compound	symmetry	case	method	remark	result	expt.
lithium molybdenum bromide Li<sub>2</sub>MoBr<sub>6</sub>	R-3	-	HSE06	-	calculated E<sub>gap</sub> 0.9 eV	-
Cu<sub>2</sub>HgSiTeS<sub>3</sub>	Cm	(110) slab	r²SCAN	-	surface energy γ 0.3 J/m2	-
lutetium zinc nitride LuZn<sub>3</sub>N<sub>3</sub>	P6<sub>3</sub>/mmc	-	HSE06	-	calculated E<sub>gap</sub> 1.7 eV	-
AgCuGa<sub>2</sub>Te<sub>2</sub>Se<sub>2</sub>	C2	(120) slab	r2SCAN+rVV10	-	surface energy γ 0.5 J/m2	-
barium zirconium sulfide Ba<sub>2</sub>Zr<sub>3</sub>S<sub>8</sub>	C2/m	-	r2SCAN+rVV10	-	heat of formation -2.0 eV per atom	-
Cd<sub>2</sub>AsCl<sub>2</sub>	P2<sub>1</sub>/c	-	r2SCAN+rVV10	-	atomic volume 25 Å3/atom	volume 25.63 Å³/atom (diffraction)
cadmium tin arsenide CdSn<sub>2</sub>As<sub>2</sub>	R-3m	face: (0 0 1)	r²SCAN	on (0001)	PZC (r2SCAN) -0.32 V; r²SCAN electrical double-layer capacitance 14.9 μF/cm²	-
Cs<sub>3</sub>GeSe<sub>3</sub>	C2/c	-	r2SCAN+rVV10	-	shear elastic modulus 10 GPa; tensile modulus 26 GPa	-
ScHf3N4	Pm-3m	dilute O solute	r²SCAN	-	enthalpy of solution of O substituting for N -4.69 eV; enthalpy of solution of O substituting for N at the solubility limit 0.98 eV; volume change per O atom substituting for N 0.2 Å³	-
barium zirconium oxide Ba<sub>4</sub>Zr<sub>3</sub>O<sub>10</sub>	I4/mmm	-	DD-RSH-CAM with spin-orbit coupling	-	calculated DD-RSH-CAM minimum direct gap minus fundamental gap 0.24 eV	-
W11Mo5	Pm	-	BEEF-vdW	-	net spin moment 0.0 μB per atom	-
Sc<sub>4</sub>GeN<sub>3</sub>	P6<sub>3</sub>/mmc	-	r²SCAN	-	calculated density 4.59 g/cm^3; energy above the convex hull of competing phases 31 meV atom⁻¹; E<sub>coh</sub> per atom 6.11 eV per atom; electronic density of states at the Fermi level N(E<sub>F</sub>) 0.14 per eV per atom	-